DFT results

At the r²SCAN level, YRu [R-3m, rhombohedral] shows a ΔE_f of 0.06 eV/atom. At the LDA level, MgHg3STe3 [R3m] shows a volume per atom of 31.5 Å3/atom. At the SCAN+rVV10 level, C9H11ClN2O [P-1] (at 1.5 GPa) (remark: doubtful: the cell may not be fully relaxed) shows an electron effective mass m* of 4.74 m_e. At the HSE06 level, NaLuSe2 [R-3m, rhombohedral] shows a computed E_g^dir of 3.957 eV. At the DD-RSH-CAM level, Sr2TaNbN2O4 [P4cc, tetragonal] (5 GPa) shows a computed E_g^dir of 3.275 eV. At the GGA-PBEsol level, L10 MnGa (remark: not the ground state) shows an a of 2.779 Å, a cell parameter along the c axis of 3.302 Å, a mass density of 8.121 g/cm3, a mean nearest-neighbour (NN) spacing of 2.566 Å, a shortest Mn–neighbor distance in the first coordination shell of 2.566 Å and a longest Mn bond length in the first coordination shell of 2.779 Å. At the AM05 level, SrCaFe2O4 [I4/mmm, tetragonal] shows a density of states N(E) averaged over approximately E_F ± 0.2 eV of 0.446 states/eV per atom, a spin polarisation in the vicinity of the Fermi level of -72.19 % and a largest local spin magnetic moment μ_spin of 2.871 μB. At the v2-sregTM level, Ba2Mg4GaSn3 [P-4m2] shows a computed band gap of 0.00 eV. At the PET-OMAD-S (machine-learned potential) level, BaAg2HfSe4 [I222] shows a minimum optical phonon frequency ω_min at the Γ point (imaginary modes negative) of 23.90 cm⁻¹. Experimentally, ZnTe (P63mc) has a band gap of 2.3 eV (nanostructure, micro-photoluminescence of single nanowires at room temperature). At the B3PW91 level, hexagonal zinc telluride [P63mc, hexagonal] shows a computed E_g^dir of 2.479 eV. At the GGA-PBEsol level, AgCu4PtSn2 [Pmm2] shows a volume per atom of 14.9 Å3/atom. At the GGA-PBEsol level, MnCo3Pt2Ni2 [P-4m2] (at 4 GPa) shows a volume per atom of 11.8 Å3/atom. At the PBEsol+SOC level, Fe3Ir [P4/mmm, tetragonal] (+1.2% biaxial strain parallel to (001)) shows a density of states N(E) averaged over approximately E_F ± 0.2 eV of 0.775 states/eV per atom, a largest local spin magnetic moment μ_spin of 2.695 μB and a maximum absolute m_orb over all atomic sites of 0.102 μB. According to GGA-PBEsol, Nb2WMo4 [Fmm2, orthorhombic] (uniaxial [010] strain of +1.2%) has a density of states N(E) averaged over approximately E_F ± 0.2 eV of 0.546 states/eV per atom, a ΔE vs. the undeformed cell of 1.694 meV/atom and a uniaxial stress (tension positive) of 2.985 GPa. According to r²SCAN, Nb3HfO8 [Pmmm] (-2% uniaxial strain along [100]) has a density of states N(E) averaged over approximately E_F ± 0.4 eV of 0.374 states/eV per atom, a ΔE vs. the undeformed cell of 3.891 meV/atom and a uniaxial stress (tension positive) of -5.293 GPa. At the HSE06+D3 level, HfZrSn2S8 [P2/m, monoclinic] (+6.75% [100]/[010] shear strain) shows a computed band gap of 1.00 eV. At the GGA-PBEsol level, SmTi2AlN [P4/mmm, tetragonal] (4.5 GPa) shows a density of states N(E) averaged over approximately E_F ± 0.2 eV of 1.783 states/eV per atom, a spin polarisation in the vicinity of the Fermi level of 58.01 % and a largest local spin magnetic moment μ_spin of 5.252 μB. According to GGA-PBEsol, Cr4GeC2As [P-6m2, hexagonal] has a ΔE_f of -0.16 eV/atom. According to GGA-PBEsol, PuCo2 [Fd-3m, cubic] (remark: doubtful) has a magnetic moment of 1.09 μB per atom. According to r²SCAN, Na2MgH4 [I4/mmm, tetragonal] has a single-crystal elastic constant C44 of 27.74 GPa and a longitudinal wave speed c_L in a polycrystal of 6.819 km s⁻¹. According to r²SCAN, La2PdAs2 [P63/mmc, hexagonal] has a density of states N(E) averaged over approximately E_F ± 0.2 eV of 0.177 states/eV per atom. At the LDA level, Sr3Ga [P4/mmm, tetragonal] shows a minimum optical phonon frequency ω_min at the Γ point (imaginary modes negative) of 61.84 cm⁻¹. At the r²SCAN level, Pb3Mg2Se5 [R-3m, rhombohedral] shows a mass density of 6.854 g/cm3, a mean nearest-neighbour (NN) spacing of 2.924 Å, an a of 4.146 Å, a cell parameter along the c axis of 52.00 Å and an average distance from the Mg site to its 6 nearest neighbors of 2.818 Å. At the GGA-PBEsol level, PdIn [Pm-3m] (+2.4% biaxial strain in the (110) plane) shows a density of states N(E) averaged over approximately E_F ± 0.2 eV of 0.360 states/eV per atom, an average electron speed at the Fermi level of 9.802 10⁵ m/s, a ΔE vs. the undeformed cell of 9.332 meV/atom and a half-trace of the in-plane stress tensor (compression negative) of 3.896 GPa. According to PET-OMat-S (machine-learned potential), Ti4Mn [I4/m, tetragonal] has a ΔE_f of -0.14 eV/atom. At the WC level, TcAgF6 [R-3, rhombohedral] (remark: doubtful: the average over energy may be far from the value at the Fermi level itself, and can even change the other way) shows a density of states N(E) averaged over approximately E_F ± 0.2 eV of 1.703 states/eV per atom. At the r²SCAN level, In4NSb3 [Pmm2] shows a density of states N(E) averaged over approximately E_F ± 0.2 eV of 0.102 states/eV per atom. At the GGA-PBEsol level, LaIrPd [Imma, orthorhombic] shows a computed band gap of 0.00 eV. At the GGA-PBEsol level, Mn6CN2 [P-31m, trigonal] shows a Hill shear modulus of 109.8 GPa, a VRH Young's modulus of 287.3 GPa, a single-crystal elastic constant C11 of 371.1 GPa, a single-crystal elastic constant C12 of 177.3 GPa, a single-crystal elastic constant C13 of 187.0 GPa and a single-crystal elastic constant C33 of 400.6 GPa. At the SevenNet-0 (machine-learned potential) level, Y2Ni3 [Cmce, orthorhombic] shows a ΔE_f of -0.45 eV/atom. According to r²SCAN, Hf4Fe3Rh [P4/mmm, tetragonal] has a Debye temperature from elastic constants of 312.8 K. According to GGA-PBEsol, Ir3Fe [Cmcm, orthorhombic] (-1% biaxial strain parallel to (001)) has a density of states N(E) averaged over approximately E_F ± 0.4 eV of 1.080 states/eV per atom, a largest local spin magnetic moment μ_spin of 2.236 μB, a ΔE vs. the undeformed cell of 5.147 meV/atom and a half-trace of the in-plane stress tensor (compression negative) of -6.159 GPa.